Simulation summary

## Hg2SSe [P3m1]
DFT-LDA results
ρ_calc: 8.031 g/cc
mean nearest-neighbour (NN) spacing: 2.565 Å
unit cell dimension a: 4.211 Å
c-axis length: 13.79 Å
avg. NN distance at the Hg site (4 neighbors): 2.582 Å

## Ru2SrPbO6 [P4mm, tetragonal]
DFT (PBE) results
ρ_calc: 7.844 g/cc
mean nearest-neighbour (NN) spacing: 2.146 Å
unit cell dimension a: 3.980 Å
c-axis length: 7.927 Å
avg. NN distance at the Ru site (6 neighbors): 1.987 Å

## AlI3O9 [P63, hexagonal]
DFT (PBE) results
ρ_calc: 4.752 g/cc
mean nearest-neighbour (NN) spacing: 1.881 Å
unit cell dimension a: 9.105 Å
c-axis length: 5.371 Å
avg. NN distance at the Al site (6 neighbors): 1.934 Å

## HfSSe [P-6m2, hexagonal]
PBE+D3(BJ) results
ρ_calc: 7.069 g/cc
mean nearest-neighbour (NN) spacing: 2.620 Å
unit cell dimension a: 3.565 Å
c-axis length: 12.36 Å
avg. NN distance at the Hf site (6 neighbors): 2.620 Å

## ZnCdSe2 [R-3m, rhombohedral]
DFT (PBEsol) results
ρ_calc: 6.900 g/cc
mean nearest-neighbour (NN) spacing: 2.689 Å
unit cell dimension a: 3.839 Å
c-axis length: 18.99 Å
avg. NN distance at the Se site (6 neighbors): 2.725 Å

## FeLa2SiO6 [P-1, triclinic]
DFT (PBE) results
remark: not the ground state
ρ_calc: 6.525 g/cc
mean nearest-neighbour (NN) spacing: 1.956 Å
unit cell dimension a: 5.391 Å
unit-cell edge length b: 5.410 Å
c-axis length: 5.480 Å
avg. NN distance at the Fe site (6 neighbors): 2.119 Å

## Pb3SeO6 [P21/m, monoclinic]
rev-vdW-DF2 results
ρ_calc: 7.609 g/cc
mean nearest-neighbour (NN) spacing: 1.974 Å
unit cell dimension a: 7.276 Å
unit-cell edge length b: 5.823 Å
c-axis length: 8.500 Å
angle between the a and c axes of the conventional cell: 105.1 degrees

## InGa5N6 [R3]
DFT (PBEsol) results
ρ_calc: 6.322 g/cc
mean nearest-neighbour (NN) spacing: 1.961 Å
unit cell dimension a: 5.615 Å
c-axis length: 15.80 Å
avg. NN distance at the N site (4 neighbors): 1.984 Å

## NbHfC2 [P4/mmm, tetragonal]
DFT (PBEsol) results
ρ_calc: 10.57 g/cc
mean nearest-neighbour (NN) spacing: 2.260 Å
unit cell dimension a: 3.204 Å
c-axis length: 4.520 Å
avg. NN distance at the Nb site (6 neighbors): 2.264 Å

## TiWCN [P3m1]
DFT (PBE) results
ρ_calc: 10.30 g/cc
mean nearest-neighbour (NN) spacing: 2.162 Å
unit cell dimension a: 2.934 Å
c-axis length: 11.14 Å
avg. NN distance at the W site (6 neighbors): 2.195 Å

## NbTa4P5 [P-6m2, hexagonal]
DFT (PBEsol) results
ρ_calc: 10.41 g/cc
mean nearest-neighbour (NN) spacing: 2.519 Å
unit cell dimension a: 3.284 Å
c-axis length: 16.59 Å
avg. NN distance at the P site (6 neighbors): 2.519 Å

## thiospinel Ir2CuS4, -3% equibiaxial strain in (001)
DFT (PBE) results
ρ_calc: 8.066 g/cc
mean nearest-neighbour (NN) spacing: 2.317 Å
distance from sulfur to the closest atom in its first coordination shell: 2.300 Å
longest S bond length in the first coordination shell: 2.382 Å
lattice strain Δd/d0 of the (001) planes: 2.995 %
measured: unstrained Ir2CuS4 (cuproiridisite, Fd-3m): density 7.84 g/cm³

## BiTaO4 (bismuth tantalate) [Cmmm, orthorhombic]
DFT (PBEsol) results
ρ_calc: 8.909 g/cc
mean nearest-neighbour (NN) spacing: 2.040 Å
unit cell dimension a: 7.199 Å
unit-cell edge length b: 7.304 Å
c-axis length: 3.218 Å
avg. NN distance at the Bi site (6 neighbors): 2.334 Å
measured: BiTaO4 (phase not stated): density 9.149 g/cm³ (from XRD lattice parameters)

## Nowotny–Juza lithium zinc phosphide, under uniaxial strain of +1% in the [001] direction
DFT (PBEsol) results
ρ_calc: 3.762 g/cc
mean nearest-neighbour (NN) spacing: 2.456 Å
distance from zinc to the closest atom in its first coordination shell: 2.456 Å
longest Zn bond length in the first coordination shell: 2.456 Å

## Al2IrLi [Fm-3m, cubic]
DFT (PBE) results
ρ_calc: 7.594 g/cc
mean nearest-neighbour (NN) spacing: 2.619 Å
unit cell dimension a: 6.049 Å
avg. NN distance at the Al site (8 neighbors): 2.619 Å
measured: a = 6.006 Å (diffraction)

## Pd3Fe [Pmmm, orthorhombic]
DFT (PBEsol) results
ρ_calc: 11.16 g/cc
mean nearest-neighbour (NN) spacing: 2.665 Å
unit cell dimension a: 2.711 Å
unit-cell edge length b: 3.758 Å
c-axis length: 5.478 Å
avg. NN distance at the Pd site (12 neighbors): 2.708 Å

## GeBiSbSe4 [I-4m2, tetragonal]
DFT (PBEsol) results
ρ_calc: 6.478 g/cc
mean nearest-neighbour (NN) spacing: 2.806 Å
unit cell dimension a: 5.709 Å
c-axis length: 11.31 Å
mean first-shell distance at the Se site: 2.851 Å

## Ru2CrLi [Fm-3m, cubic], +0.5% equibiaxial strain in (001)
DFT (PBE) results
ρ_calc: 8.731 g/cc
mean nearest-neighbour (NN) spacing: 2.526 Å
distance from chromium to the closest atom in its first coordination shell: 2.526 Å
longest Cr bond length in the first coordination shell: 2.526 Å
lattice strain Δd/d0 of the (001) planes: -0.536 %

## Al2YN3 [Cm, monoclinic]
DFT (PBE) results
ρ_calc: 3.985 g/cc
mean nearest-neighbour (NN) spacing: 1.956 Å
unit cell dimension a: 12.05 Å
unit-cell edge length b: 3.335 Å
c-axis length: 7.858 Å
angle between the a and c axes of the conventional cell: 102.6 degrees

## Cu2CdZnO4 [Pm]
DFT (PBE) results
ρ_calc: 5.839 g/cc
mean nearest-neighbour (NN) spacing: 2.006 Å
unit cell dimension a: 5.434 Å
unit-cell edge length b: 3.309 Å
c-axis length: 5.834 Å
angle between the a and c axes of the conventional cell: 90.62 degrees

## ZnCNi3 [Pm-3m, cubic]
DFT (PBE) results
ρ_calc: 7.844 g/cc
mean nearest-neighbour (NN) spacing: 2.042 Å
unit cell dimension a: 3.772 Å
avg. NN distance at the Zn site (12 neighbors): 2.667 Å

## InB5N4P2 [P3m1, trigonal]
PBE+D3(BJ) results
ρ_calc: 3.504 g/cc
mean nearest-neighbour (NN) spacing: 1.750 Å
unit cell dimension a: 2.630 Å
c-axis length: 22.70 Å
avg. NN distance at the In site (3 neighbors): 2.343 Å

## AgCl (silver chloride) [F-43m, cubic]
DFT (PBEsol) results
remark: doubtful
ρ_calc: 4.663 g/cc
measured: AgCl (phase not stated): density 5.681 g/cm³ (single crystal, 80 K)

## SbB3N4 [C2/m, monoclinic]
rev-vdW-DF2 results
ρ_calc: 3.945 g/cc
mean nearest-neighbour (NN) spacing: 1.538 Å
unit cell dimension a: 13.10 Å
unit-cell edge length b: 2.637 Å
c-axis length: 10.51 Å
angle between the a and c axes of the conventional cell: 102.8 degrees

## MnTaSi [P-62m, hexagonal]
DFT (PBEsol) results
ρ_calc: 10.98 g/cc
mean nearest-neighbour (NN) spacing: 2.432 Å
unit cell dimension a: 6.333 Å
c-axis length: 3.448 Å
avg. NN distance at the Ta site (11 neighbors): 2.713 Å

## vacancy-ordered double perovskite rubidium hexabromostannate [Fm-3m, cubic], +3% equibiaxial strain in (110)
DFT (PBEsol) results
ρ_calc: 4.076 g/cc
mean nearest-neighbour (NN) spacing: 2.861 Å
distance from rubidium to the closest atom in its first coordination shell: 3.701 Å
longest Rb bond length in the first coordination shell: 3.871 Å
lattice strain Δd/d0 of the (110) planes: -1.558 %

## cubic Laves phase yttrium dialuminide
DFT (PBE) results
ρ_calc: 3.885 g/cc
mean nearest-neighbour (NN) spacing: 2.945 Å
unit cell dimension a: 7.876 Å
avg. NN distance at the Y site (16 neighbors): 3.301 Å
measured: density 3.933 g/cm³ (X-ray density), a = 7.843 Å (Cu2Mg type)

## Al2BAs3 [P3m1, trigonal]
DFT (PBEsol) results
ρ_calc: 4.042 g/cc
mean nearest-neighbour (NN) spacing: 2.267 Å
unit cell dimension a: 3.801 Å
c-axis length: 9.509 Å
avg. NN distance at the Al site (4 neighbors): 2.405 Å

## Mg3CdS2Te2 [Cmm2, orthorhombic]
r2SCAN meta-GGA results
ρ_calc: 3.711 g/cc
mean nearest-neighbour (NN) spacing: 2.573 Å
unit cell dimension a: 8.630 Å
unit-cell edge length b: 8.661 Å
c-axis length: 6.043 Å
avg. NN distance at the Mg site (4 neighbors): 2.624 Å

## Ir2CoSi6 [I4/mmm, tetragonal]
DFT (PBE) results
ρ_calc: 7.699 g/cc
mean nearest-neighbour (NN) spacing: 2.400 Å
unit cell dimension a: 3.892 Å
c-axis length: 17.42 Å
avg. NN distance at the Ir site (8 neighbors): 2.474 Å

## Ta2LaCaO6 [Fm-3m, cubic]
DFT (PBE) results
ρ_calc: 7.974 g/cc
mean nearest-neighbour (NN) spacing: 2.192 Å
unit cell dimension a: 8.095 Å
avg. NN distance at the Ta site (6 neighbors): 2.024 Å

## Zn2SeTe [Pmmm]
r2SCAN meta-GGA results
ρ_calc: 6.587 g/cc
mean nearest-neighbour (NN) spacing: 2.766 Å
unit cell dimension a: 3.905 Å
unit-cell edge length b: 3.919 Å
c-axis length: 5.558 Å
avg. NN distance at the Zn site (6 neighbors): 2.770 Å